Calculated properties

1. Ta5Rh [Cmmm], +3% uniaxial strain parallel to [100]: PET-OMAD-S (machine-learned potential) E_strain 5.527 meV atom⁻¹, uniaxial normal stress (compression negative) 3.503 GPa
2. Mg3HfTi2Ag6 [Cmmm], +1% uniaxial strain parallel to [100]: MS-PBEl net magnetization 0.26 Bohr magnetons per atom
3. Ru2CuAl6 [C2/m], under 10 GPa pressure: r²SCAN distance from Ru to its farthest first-shell neighbor 3.132 Å, volume change -5.469 %
4. CuAu-ordered CuGaTe2: B1WC theoretical lowest direct band-gap energy E_dir 0.748 eV, median optical transition energy E_med 4.176 eV; vs lab value: CuGaTe2 (I-42d): band gap = 1.24 eV (at about 300 K)
5. Ag2SiSSe2 [Cmc2_1]: PET-OMAD-S (machine-learned potential) lowest optical phonon frequency at Γ (imaginary shown as negative) 24.26 cm⁻¹
6. BaRuN3 [Cmcm]: TM (remark: doubtful: it includes the strain energy of another functional's geometry) ΔE_f -0.25 eV/atom
7. In7Zn5 [Pmm2], on the lattice of In7Sn5: r2SCAN+SOC (remark: doubtful) density of states within about 0.4 eV of the Fermi energy 0.427 states/eV per atom
8. SnSi4O9 [C2]: HSE θ_D from elastic constants 630.7 K
9. NbMo3Se7Te [P3m1]: r2SCAN+rVV10 density of states within about 0.4 eV of the Fermi energy 0.252 states/eV per atom
10. Ta5Nb4 [Fmmm]: r²SCAN mean atomic volume 18.0 Å³ per atom
11. Cu2MoCl6 [R-3], (0001) in-plane biaxial strain of -0.75%: r2SCAN+D3(BJ) ε_⊥ (normal to the (0001) plane) 0.403 %
12. TiPt7 [Fm-3m]: EAM (force field) mean atomic volume 15.2 Å³ per atom
13. CrMoB4 [P6/mmm]: PBEsol+DMFT maximum dynamically screened moment of a d shell in the paramagnetic state 1.117 μ_B, largest equal-time local magnetic moment of any d shell 2.143 μ_B, mass enhancement factor 2.307
14. NbIrCuAl [P42/mmc]: DFT-LDA (remark: doubtful: it includes the strain energy of another functional's geometry) ΔE_f -0.32 eV/atom
15. Mo2PtCo5 [Amm2]: GGA-PBEsol ΔE_f -0.11 eV/atom
16. LiSb3O8 [C2/m]: GGA-PBEsol CBM effective mass 0.29 m_0